Calculated properties

r2SCAN+rVV10 predicts that TiMoSe4 (P-6m2) (remark: without LO-TO splitting) has an ω_max(Γ) of 341 cm^-1.

r2SCAN predicts that stannite-type Cu₂CdSnTe₄ (remark: without LO-TO splitting) has an ω_max(Γ) of 187 cm^-1. Measurements on it find a highest zone-centre phonon of 196 cm⁻¹ (powder, Raman).

PBEsol predicts that Cr3Si-type V₃Pt (-1.5% axial strain in the [110] direction) (remark: without LO-TO splitting) has an ω_max(Γ) of 299 cm^-1.

HSE06 predicts that Rb2InBiI6 (R3) (at 4 GPa) (remark: without LO-TO splitting) has an ω_max(Γ) of 138 cm^-1.